According to PET-OMAD-S (machine-learned potential), SnOS (P2_13) has a bulk modulus of 106 GPa. In the lab, MoB2 (P6/mmm) shows a bulk modulus of 317 GPa (powder, synchrotron XRD in a diamond anvil cell to 32.1 GPa). According to BLYP, alpha-MoB2 has a bulk modulus of 271 GPa. At the GGA-PBE level, In3GaSb4 (P-43m) shows a bulk modulus of 38 GPa. According to PET-OMat-S (machine-learned potential), In2Fe2CSe (P4mm) has a bulk modulus of 52 GPa. At the MACE-MPA-0 (machine-learned potential) level, CaAg2GeO4 (I-42m) shows a bulk modulus of 69 GPa. At the SevenNet-l3i5 (machine-learned potential) level, Ba2SrTi3O9 (Cm) shows a bulk modulus of 99 GPa. At the GGA-PBEsol level, Pb3SeTe2 (P-6m2) shows a bulk modulus of 46 GPa. According to rSCAN, TiNiGe half-Heusler has a bulk modulus of 162 GPa.